Computed values

r²SCAN predicts that VMo2AlC2 [P63/mmc] (on the lattice of TiMo2AlC2) has an ab-plane electron-phonon resistivity at 300 K of 27.34 μΩ-cm, a ρ_ph(300 K) along c of 101.4 μΩ-cm, a total EPC strength λ of 0.614 and an average distance an electron travels between collisions at 300 K of 3.306 nm.
HSE predicts that Sc2IrCo [Fm-3m] (remark: doubtful: it includes the strain energy of another functional's geometry) has a formation enthalpy of -0.9 eV per atom.
PBEsol+SOC gives V2S3Se [Pm] a total magnetic moment per atom of 0.2 μB per atom.
r²SCAN predicts that Zr2Co2Ag [Immm] ((001) plane strained biaxially by +1.5%) has a unit cell dimension a of 4.326 Å, a lattice parameter b of 5.357 Å, a c-axis length of 7.248 Å, a mass density of 8.072 g/cm3, a ⟨d_NN⟩ of 2.459 Å and a shortest Ag–X distance (X in the first shell) of 2.680 Å.
optB88-vdW gives SnPt2S4Se2 [P3m1] a calculated direct band gap of 0.950 eV.
r²SCAN predicts that BaSrLaRuO6 [R3] (remark: not the ground state; doubtful: two programs disagree under PBEsol) has a max. atomic spin moment m_s of 1.824 Bohr magnetons.
SevenNet-0 (machine-learned potential) gives NiAuSn [I4/mmm] (+1.5% uniaxial strain along [100], other dimensions held) (remark: without LO-TO splitting) a highest optical phonon frequency at Γ of 175 cm^-1.
r²SCAN gives NbInO2 [R-3m] a min. optical phonon freq. at Γ (imag. as negative) of 46.32 cm^-1.
HSE gives TlPS3 [Immm] a calculated direct band gap of 2.892 eV.
GGA-PBEsol gives TiNb2VN4 [Pmm2] a cell volume per atom of 10 Å³/atom.
HSE gives SrAgSn [Imm2] a calculated electronic band gap of 0.0 eV.
GW (G0W0@PBEsol) predicts that GeBi4Te7 [P-3m1] (-1.6% uniaxial strain along [11-20]) has a calculated direct band gap of 0.815 eV. In experiments on unstrained GeBi4Te7 (P-3m1), the band gap is 0.21 eV (electrical resistivity).
LC-ωPBE predicts that thallium aluminum molybdate [P-3m1] has a calculated electronic band gap of 11.1 eV.
HSE gives GaB4As3PSb [P1] (-1.6% uniaxial strain along [100]) a calculated direct band gap of 2.542 eV.
HSE gives Ga2Al2B2Sb3P3 [C2] a calculated electronic band gap of 1.0 eV.
OFR2 predicts that ZrAl3-type Pd3In [I4/mmm] (+2% biaxial strain in the (100) plane, other dimensions held) (remark: doubtful: the average over energy may be far from the value at the Fermi level itself, and can even change the other way) has a DOS within ~0.2 eV of E_F of 0.454 states/eV per atom.
SevenNet-0 (machine-learned potential) predicts that NiPd2In3 [P-3m1] has an elastic modulus C44 of 6.81 GPa, a Poisson's ratio (Voigt–Reuss–Hill average) of 0.460, a polycrystalline P-wave velocity of 3.571 km/s, a transverse acoustic velocity v_T in polycrystalline form of 0.969 km/s and a Debye temperature derived from elastic moduli of 127.3 K.
GGA-PBEsol gives Fe6InSi [P4/mmm] a formation enthalpy of -0.1 eV per atom.
r²SCAN gives Ti2MoNi [P4/mmm] an intrinsic resistivity at 300 K of 30 μΩ-cm.
r²SCAN+rVV10 gives Ni4AuSn3 [P4/mmm] a cell volume per atom of 15 Å³/atom.
HISS predicts that Ag2CdSiS4 [I-42m] has a calculated direct band gap of 2.758 eV. Experimentally, Ag2CdSiS4 (Pmn21) has a band gap of 2.56 eV (powder, diffuse reflectance).
GGA-PBEsol gives ZrTiPbS2 [Cmcm] (remark: without LO-TO splitting) a highest optical phonon frequency at Γ of 391 cm^-1.
GGA-PBEsol predicts that β-ZrSi [Cmcm] has a cell volume per atom of 17 Å³/atom. Measurements on it find a volume of 17.49 Å³/atom (diffraction).
LDA+U gives MgLa2HfO6 [R-3] a cell volume per atom of 12 Å³/atom.
GGA-PBEsol predicts that ordered MgS0.25Se0.75 [R3m] has a min. optical phonon freq. at Γ (imag. as negative) of 40.30 cm^-1.
SOGGA11 predicts that MgPtPd2 [P4/mmm] has a min. optical phonon freq. at Γ (imag. as negative) of 117.3 cm^-1.
HSE gives In3GaN2SbP [Cm] a cell volume per atom of 21 Å³/atom.
TM gives Ta3Mo5 [Amm2] a DOS within ~0.2 eV of E_F of 0.547 states/eV per atom.
SevenNet-l3i5 (machine-learned potential) predicts that Ta2W2Mo [I4mm] has a formation enthalpy of -0.2 eV per atom.
GGA-PBEsol predicts that ordered In0.75Al0.25As0.5Sb0.5 [P3m1] (+1% uniaxial strain parallel to [0001]) has a calculated electronic band gap of 0.0 eV.
r²SCAN gives In4AlAsSb4 [R3m] a unit cell dimension a of 4.522 Å, a c-axis length of 55.33 Å, a mass density of 5.329 g/cm3 and a ⟨d_NN⟩ of 2.729 Å.
optB88-vdW gives ordered Ta0.5Nb0.5SiC2 [P3m1] ((10-10) plane strained biaxially by -1.5%) a DOS within ~0.2 eV of E_F of 0.364 states/eV per atom.